| Crystal | Symmetry | System | Method | Remark | Result | experiment |
|---|---|---|---|---|---|---|
| CoMnCS | Pmn21 | - | optB86b-vdW | doubtful: it includes the strain energy of another functional's geometry | heat of formation -0.08 eV per atom | - |
| HfSiC2 | P3m1 | - | r²SCAN | doubtful | heat of formation -0.26 eV per atom | - |
| Fe2CoPt | Pmm2 | +1.6% biaxial strain in the (001) plane, other dimensions held | PBE+rVV10L | - | computed energy gap 0.00 eV | - |
| Bi2RuAlO6 | P4/mmm | - | SevenNet-l3i5 (machine-learned potential) | - | minimum optical phonon frequency ω_min at the Γ point (imaginary modes negative) -164.3 1/cm | - |
| SrPbZrSnO6 | I-4 | - | MACE-MPA-0 (machine-learned potential) | - | minimum optical phonon frequency ω_min at the Γ point (imaginary modes negative) -85.15 1/cm | - |
| In3Te4 | Fd-3m | - | PBE | without LO-TO splitting | highest optical phonon frequency at Γ 135 1/cm | - |
| Zr2Nb3C2N3 | Cm | - | PBEsol | - | computed energy gap 0.00 eV | - |
| ordered Cd0.5Hg0.5S | P3m1 | - | PET-OMat-S (machine-learned potential) | - | heat of formation -0.38 eV per atom | - |
| orthorhombic plumbous chloride | - | - | r²SCAN | - | directionally averaged hole effective mass (harmonic mean) 1.936 m_e | - |
| ordered Na0.5Li0.5S | P63/mmc | - | PBE | - | theoretical density 1.998 g cm⁻³; ⟨dNN⟩ 2.489 Å | - |
| ordered HfTa0.5Nb0.5C2 | Imma | Imma order with 62% unlike pairs | PBE | - | density of electronic states g(E) within roughly 0.4 eV on either side of the Fermi level 0.288 states/eV per atom; total-energy difference E − E(ordered P2/m) 8.921 meV per atom | - |
| ordered Si0.5Ge0.5 | Imm2 | -1.5% biaxial strain in the (001) plane | PBE | - | volume per atom 22.9 Å³ per atom | - |
| CuPt-ordered In0.5Al0.5P | - | -4.5% biaxial strain in the (0001) plane, other dimensions held | PBE | - | strain energy Es 56.12 meV per atom; mean in-plane normal stress in the tension-positive convention -9.306 GPa | - |
| Sb2Se3 | Pnma | - | MACE-MPA-0+D3(BJ) (machine-learned potential) | - | volume per atom 27.4 Å³ per atom | volume = 26.92 Å³/atom (diffraction) |
| AlB3N4 | Imm2 | at 2 GPa | PBE0@PBE | - | computed energy gap 4.33 eV | - |
| CdI2-type stannic selenide | - | +3% uniaxial strain along [1-100] | PBE+D3 | without LO-TO splitting | highest optical phonon frequency at Γ 234 1/cm | - |
| InGaAlP3 | Imm2 | - | rSCAN | - | computed smallest direct gap 1.889 eV | - |
| W2MoCrN4 | P-3m1 | -2% uniaxial strain along [0001] | vdW-DF-cx | doubtful: the average over energy may be far from the value at the Fermi level itself, and can even change the other way | density of electronic states g(E) within roughly 0.2 eV on either side of the Fermi level 0.453 states/eV per atom | - |
| WReS2Te2 | Pmn21 | - | LDA | doubtful: it includes the strain energy of another functional's geometry | heat of formation -0.38 eV per atom | - |
| TlNbCGe | R3m | - | PET-MAD-S 1.6 (machine-learned potential) | without LO-TO splitting | highest optical phonon frequency at Γ 619 1/cm | - |
| Na2LiGa3S3Se3 | P31c | - | PBE+D3 | doubtful: it includes the strain energy of another functional's geometry | heat of formation -0.87 eV per atom | - |
| LiBrF6 | R-3 | - | vdW-DF-C09 | doubtful: it relaxed to a cell whose proportions differ from the given one's by over 8% | conduction-band effective mass 4.75 m_e | - |
| HfTi2Cr2N5 | R3m | - | PBE | - | volume per atom 9.7 Å³ per atom | - |
| GeBi2Te4 | - | two-dimensional (2D) nanosheet | PBE | - | EA 4.24 eV | - |